Calculated properties

Ir3Cu (P4/mmm, no. 123) was studied in r2SCAN meta-GGA, where its mass density equals 19.53 g/cc, its average nearest-neighbor distance ⟨dNN⟩ equals 2.653 Å, its length of lattice vector a equals 2.719 Å, its lattice parameter c equals 7.365 Å and its ⟨d⟩ from the Cu site to its 12 NNs equals 2.668 Å.
IrRu3 (P6_3/mmc, no. 194) was studied in r2SCAN meta-GGA, where its room-temperature resistivity equals 7.4 μΩ cm.
Within r2SCAN meta-GGA, Sc4Sb3S (Cmmm, no. 65) (remark: without LO-TO splitting) is found to have a highest-frequency Γ mode without LO–TO splitting of 263 1/cm.
SrCa2As2 (P-3m1, no. 164) ((0001) in-plane biaxial strain of +2.4%) was studied in r2SCAN+D3(BJ)-ATM (remark: without LO-TO splitting), where its highest-frequency Γ mode without LO–TO splitting equals 209 1/cm.
YTiB4 (Pmmm, no. 47) (1:1 superlattice) was studied in r2SCAN meta-GGA, where its room-temperature resistivity equals 16.2 μΩ cm.
Within vdW-DF-cx, CsAlSeS (Ama2, no. 40) (remark: doubtful: it includes the strain energy of another functional's geometry) is found to have an excess enthalpy over a mechanical mixture of Ama2 CsAlS2 and Ama2 CsAlSe2 of -7.553 meV per atom.
Within rVV10, laitakarite (Bi4Se2S) (pressurized to 1.5 GPa) (remark: without LO-TO splitting) is found to have a highest-frequency Γ mode without LO–TO splitting of 204 1/cm.
Within r2SCAN+D3(BJ), 1T-PtSe2 (P-3m1, no. 164) is found to have a density of states N(E) averaged over approximately EF ± 0.2 eV of 0.139 states/eV per atom and a mean carrier speed at the Fermi energy of 3.426 10⁵ m/s.
ZnTlAlSe3Te (P1, no. 1) ((001) in-plane biaxial strain of -1.5%) was studied in DFT (PBEsol) (remark: without LO-TO splitting), where its highest-frequency Γ mode without LO–TO splitting equals 353 1/cm.
L12 Pt3Sn (Pm-3m, no. 221) was studied in rev-vdW-DF2, where its density of states N(E) averaged over approximately EF ± 0.2 eV equals 0.327 states/eV per atom and its mean carrier speed at the Fermi energy equals 2.958 10⁵ m/s.
Within DFT (PBEsol), BaCo2SbAs (I4mm, no. 107) is found to have an atomic volume of 20.4 Å^3/atom.
Ga3PAsSb (P3m1) was studied in r2SCAN meta-GGA, where its mass density equals 5.068 g/cc, its average nearest-neighbor distance ⟨dNN⟩ equals 2.449 Å, its length of lattice vector a equals 4.070 Å, its lattice parameter c equals 19.95 Å and its ⟨d⟩ from the Ga site to its 4 NNs equals 2.495 Å.
ScPdF6 (P-1, no. 2) was studied in r2SCAN meta-GGA, where its atomic volume equals 13.6 Å^3/atom.
Within DFT-LDA, ordered BeZn0.5Hg0.5S2 (P-42m, no. 111) ((001) in-plane biaxial strain of +0.5%) is found to have a calculated direct gap Eg,dir of 1.833 eV.
Cu4S3O (I-42m, no. 121) was studied in DFT-LDA, where its calculated band-gap energy equals 0.00 eV.
ordered Cd0.2Hg0.8Se0.6Te0.4 (Imm2, no. 44) ((001) in-plane biaxial strain of -0.8%) was studied in Stillinger-Weber (force field), where its total energy per atom referenced to zero strain equals 0.686 meV per atom and its average in-plane normal stress (+ tensile, − compressive) equals -0.457 GPa.
Ag2AlAsS4 (P1, no. 1) ((001) in-plane biaxial strain of +0.8%) was studied in PET-MAD-S 1.6 (machine-learned potential) (remark: without LO-TO splitting), where its highest-frequency Γ mode without LO–TO splitting equals 493 1/cm.
Within r2SCAN meta-GGA, PtS (P4_2/m, no. 84) is found to have an atomic volume of 17.2 Å^3/atom. In the lab, PtS (P42/mmc) shows a volume of 18.36 Å³/atom (diffraction).
Mo2CP (P6_3/mmc, no. 194) (with the lattice vectors of V2CP) was studied in r2SCAN meta-GGA, where its average nearest-neighbor distance ⟨dNN⟩ equals 2.171 Å and its ⟨d⟩ from the Mo site to its 3 NNs equals 2.108 Å.
Within DFT-LDA, ZnCuSn2P3Sb (P1, no. 1) is found to have an atomic volume of 22.7 Å^3/atom.
Ar (P6_3/mmc, no. 194) (pressurized to 3 GPa) was studied in r2SCAN+D3(BJ) (remark: doubtful: two programs disagree under rVV10), where its lowest q = 0 optical phonon frequency ν_opt (minus sign if imaginary) equals 65.71 1/cm.
Rb2GeF4Br2 (I4/mmm, no. 139) (+2.25% (100) biaxial strain, out-of-plane dimension fixed) was studied in r2SCAN+rVV10, where its calculated direct gap Eg,dir equals 4.543 eV.
Within r2SCAN meta-GGA, Sr2LaFeRu2O9 (P-3m1, no. 164) (remark: doubtful: the cell and its end members may not have kept one structure) is found to have an excess enthalpy over a mechanical mixture of P-3m1 Sr2LaFe3O9 and P-3m1 Sr2LaRu3O9 of -54.56 meV per atom.
LuIrF6 (R-3, no. 148) was studied in r2SCAN meta-GGA (remark: doubtful), where its orientationally averaged effective hole mass (harmonic average) equals 3.984 m_e.
MgSiO3 (Pmma, no. 51) was studied in rev-vdW-DF2, where its calculated direct gap Eg,dir equals 4.598 eV. When MgSiO3 (enstatite, Pbca) is measured, the band gap is 8.8 eV (300 K, normal-incidence specular reflectance).
Within HSE06 hybrid DFT, YAgSn (F-43m, no. 216) (remark: without LO-TO splitting) is found to have a highest-frequency Γ mode without LO–TO splitting of 164 1/cm.
Within DFT-LDA, ordered SnPbSTe0.5Se0.5 (Pm, no. 6) (+2.4% uniaxial strain parallel to [100]) is found to have a lowest q = 0 optical phonon frequency ν_opt (minus sign if imaginary) of 29.30 1/cm.
CaYCdAg (F-43m, no. 216) was studied in HSE06 hybrid DFT, where its density of states N(E) averaged over approximately EF ± 0.2 eV equals 0.604 states/eV per atom, its mean carrier speed at the Fermi energy equals 6.171 10⁵ m/s, its modulus of rigidity (Hill average) equals 23.96 GPa, its modulus of elasticity (Hill average) equals 61.49 GPa, its elastic stiffness c11 equals 67.43 GPa and its elastic stiffness c12 equals 37.16 GPa.
Within DFT (PBEsol), La2TaNb3Au4 (C222) is found to have a density of states N(E) averaged over approximately EF ± 0.2 eV of 1.275 states/eV per atom.
Rh2MgIn (P4/mmm, no. 123) was studied in SCAN+rVV10, where its density of states N(E) averaged over approximately EF ± 0.2 eV equals 0.294 states/eV per atom and its mean carrier speed at the Fermi energy equals 7.257 10⁵ m/s.
Within r2SCAN meta-GGA, Cd6SeS3Te2 (C2, no. 5) (sheared by +2.4% between the [100] and [010] axes) is found to have a total energy per atom referenced to zero strain of 1.108 meV per atom and a tangential stress of 0.511 GPa.
Within PET-MAD-S 1.6 (machine-learned potential), Al4NPAs2 (P-42m, no. 111) (+2% (001) biaxial strain, out-of-plane dimension fixed) is found to have a lowest q = 0 optical phonon frequency ν_opt (minus sign if imaginary) of 125.1 1/cm.